Simulation summary

At the vdW-DF3-opt2 level, hexagonal aluminum diboride (AlB2) (P6/mmm) (remark: without LO-TO splitting) shows a highest zone-center phonon of 970 cm⁻¹. In experiments on AlB2 (P6/mmm), the highest zone-centre phonon is 980 cm⁻¹ (hexagonal AlB2-type, Raman scattering).
According to DFT (r2SCAN), tetragonal lithium cadmium indium telluride LiCd2InTe4 (I-42m) has an elastic constant C33 of 44.58 GPa, an elastic constant C44 of 18.73 GPa, a Poisson's ratio (Hill average) of 0.323, a longitudinal speed of sound in a polycrystal of 3.102 km/s, a transverse speed of sound in a polycrystal of 1.585 km/s and an elastic Debye temperature of 163.1 K.
At the PBE0 level, C9H7As3 (P-1) shows a computed band gap of 1.84 eV.
According to DFT (r2SCAN), trigonal scandium gallium fluoride Sc2GaF9 (P-3m1) has a volume of 15.4 Å³ per atom.
According to PET-MAD-S 1.6+D3(BJ) (machine-learned potential), tetragonal carbon diselenide (CSe2) (P4_2/mnm) (2 GPa, relaxed from P42/mnm) has a volume of 25.0 Å³ per atom.
At the PET-MAD-S 1.6 (machine-learned potential) level, Mg2Hg2S3Te (R3m) shows an elastic constant C44 of 12.92 GPa, a Poisson's ratio (Hill average) of 0.356, a longitudinal speed of sound in a polycrystal of 3.654 km/s, a transverse speed of sound in a polycrystal of 1.725 km/s and an elastic Debye temperature of 192.9 K.
According to DFT-PBEsol, rhombohedral InAgSeTe (R3m) (+1.2% isotropic strain within the (0001) plane) has a density of states within about 0.2 eV of the Fermi level of 0.274 states/eV per atom, an energy relative to the unstrained cell of 2.046 meV/atom and a mean in-plane stress, positive in tension of 0.992 GPa.
According to vdW-DF3-opt1, fcc argon (Fm-3m) (under 1.5 GPa pressure) has a volume of 28.5 Å³ per atom.
According to PET-OMat-S+D3(BJ) (machine-learned potential), rhombohedral Rb3K2LiBi2 intermetallic (R-3m) has an elastic constant C44 of 3.38 GPa and a Poisson's ratio (Hill average) of 0.287.
According to TPSS, cubic aluminum (Al) (Fm-3m) has a volume of 16.1 Å³ per atom. Experimentally, it has a volume of 16.41 Å³/atom (diffraction).
At the r2SCAN+D3(BJ) level, triclinic C12H4F4Cl2Se2 (P-1) (-0.5% uniaxial deformation along [010]) (remark: doubtful) shows a hole mass (harmonic mean over directions) of 1.031 m_e.
According to r2SCAN-L, Ta2GaC MAX phase (P63/mmc) (+2.25% uniaxial strain along [1-100]) has a density of states within about 0.2 eV of the Fermi level of 0.407 states/eV per atom.
At the hybrid DFT (HSE06) level, tetragonal strontium ruthenium manganese oxide Sr2RuMnO6 (I4/m) (remark: not the ground state) shows a magnetic moment of 0.62 μB per atom.
At the PET-OMat-S (machine-learned potential) level, ThSi2-type YSi2 (I41/amd) shows a bulk modulus of 82 GPa.
According to TASK, monoclinic Al2B4PAs5 (Cm) has a computed band gap of 1.12 eV.
At the PET-OMat-S (machine-learned potential) level, hexagonal Eu2Zn2GeSn (P-6m2) shows an elastic constant C44 of 35.26 GPa, a Poisson's ratio (Hill average) of 0.219, a longitudinal speed of sound in a polycrystal of 3.291 km/s, a transverse speed of sound in a polycrystal of 1.975 km/s and an elastic Debye temperature of 222.8 K.
At the HSE06+D3(BJ) level, monoclinic C7H8S (P2_1) (+1.2% isotropic strain within the (010) plane) shows a computed band gap of 4.68 eV.
According to DFT-PBEsol, trigonal zinc manganese oxide Zn2MnO3 (P-3m1) has a volume of 10.0 Å³ per atom.
According to DFT (LDA), CdI2-type germanium(IV) sulfide (remark: doubtful: it includes the strain energy of another functional's geometry) has a formation energy of -0.36 eV per atom. In the lab, GeS2 (P21/c) shows a formation enthalpy of -125 kJ/mol (at 298 K, by fluorine bomb calorimetry).
At the r2SCAN+SOC level, tetragonal Ti4VIn3 intermetallic (I4/mmm) (+3% uniaxial deformation along [100]) shows a computed band gap of 0.00 eV.
According to LC-ωPBE, anti-ReO3 cuprous nitride (-0.8% isotropic strain within the (110) plane) has a computed band gap of 4.80 eV. As measured, unstrained Cu3N (Pm-3m) has a band gap of 1.75 eV.
At the DFT-PBEsol level, orthorhombic yttrium lutetium niobium oxide YLu2NbO7 (Cmcm) shows a computed smallest direct gap of 2.787 eV.
According to DFT-PBEsol, ScPt5Sb (P4/mmm) (+1.2% uniaxial strain along [100]) has a computed band gap of 0.00 eV.
At the r2SCAN+rVV10 level, tetragonal Y2Pt4ZnGa3 intermetallic (P-4m2) (-3.6% uniaxial deformation along [110]) shows a computed band gap of 0.00 eV.
At the MACE-MPA-0 (machine-learned potential) level, Zr5C4 (R-3m) (remark: without LO-TO splitting) shows a highest zone-center phonon of 632 cm⁻¹.
At the PET-OMAD-S+D3(BJ) (machine-learned potential) level, orthorhombic CdLi2GeSe2Te2 (Ama2) shows a formation energy of -0.44 eV per atom.
According to hybrid DFT (HSE06), monoclinic silicon dioxide (SiO2) (Cc) (+0.75% isotropic strain within the (001) plane) (remark: doubtful) has a hole mass (harmonic mean over directions) of 2.465 m_e.
According to DFT (LDA), trigonal NiCo4Pd intermetallic (P3m1) has a computed band gap of 0.00 eV.
At the DFT-PBEsol level, tetragonal Ru2CuAl4 intermetallic (I4/mmm) shows a density of states within about 0.2 eV of the Fermi level of 0.445 states/eV per atom.
At the hybrid DFT (HSE06) level, trigonal barium niobium titanium oxide Ba3Nb2TiO9 (P-3m1) shows a density of states within about 0.4 eV of the Fermi level of 0.207 states/eV per atom.
At the hybrid DFT (HSE06) level, Ti4CrN4 (I4/m) (+1.2% biaxial strain in the (001) plane) shows a computed band gap of 0.00 eV.
According to PET-OMat-S (machine-learned potential), cubic zinc cadmium telluride ZnCd3Te4 (Pm-3m) has a lowest optical phonon at the zone centre (negative if imaginary) of -63.22 cm⁻¹.